{"formula": "Ag2 Ge1 Hg1 S1 Te3", "sg": "Cm, monoclinic", "xc": "G0W0 with spin-orbit coupling", "calculated band gap [eV]": 0.63}
{"formula": "Ca1 O6 Ru1 Sr1 Y1", "sg": "P21, monoclinic", "xc": "HSE06 hybrid DFT", "calculated band gap [eV]": 2.45}
{"formula": "Ga3SiCN3", "sg": "Pm", "xc": "r2SCAN meta-GGA", "calculated band gap [eV]": 3.01}
{"formula": "wurtzite-derived Zn2PN3", "xc": "DD-r2SCANH with spin-orbit coupling", "calculated band gap [eV]": 4.76, "expt.": "band gap = 3.7 eV (powder, diffuse reflectance)"}
{"formula": "Be1 In2 Te4", "sg": "I-4, tetragonal", "xc": "HSE06 hybrid DFT", "calculated band gap [eV]": 1.73}
{"formula": "Ag1 O48 Pb15 Zr16", "sg": "R3, rhombohedral", "xc": "r2SCANh", "calculated band gap [eV]": 0.00}
{"formula": "half-Heusler HoNiBi", "xc": "r2SCAN meta-GGA", "remark": "4f levels left out", "calculated band gap [eV]": 0.30}
{"formula": "insoluble anhydrite (CaSO4)", "xc": "HSE06 hybrid DFT", "calculated band gap [eV]": 8.18}
{"formula": "Al31 As24 Os1 Sb8", "sg": "Cm, monoclinic", "xc": "r2SCAN+rVV10", "calculated band gap [eV]": 0.35}
{"formula": "O2 Sn3 Sr7", "sg": "Cmmm, orthorhombic", "xc": "r2SCAN meta-GGA", "calculated band gap [eV]": 0.00}
{"formula": "Ra2 Sn1", "sg": "Pnma, orthorhombic", "xc": "HSE06 hybrid DFT", "calculated band gap [eV]": 0.24}
{"formula": "PbZn16Ti7O32", "sg": "C2", "xc": "r2SCANh", "calculated band gap [eV]": 3.72}
{"formula": "Ba3 O8 V2", "sg": "R-3m, rhombohedral", "xc": "HSE06 hybrid DFT", "calculated band gap [eV]": 5.49, "expt.": "band gap = 3.8 eV (powder, diffuse reflectance)"}
{"formula": "Si1 Te1 Y2", "sg": "R-3m, rhombohedral", "xc": "HSE06+D3", "calculated band gap [eV]": 0.00}
{"formula": "As4 Be1 Mg1 Si2", "sg": "I-4, tetragonal", "xc": "DD-r2SCANH with spin-orbit coupling", "calculated band gap [eV]": 1.85}
{"formula": "Cl4 Lu1 Na1", "sg": "Pbcn, orthorhombic", "xc": "DD-r2SCANH with spin-orbit coupling", "calculated band gap [eV]": 8.53}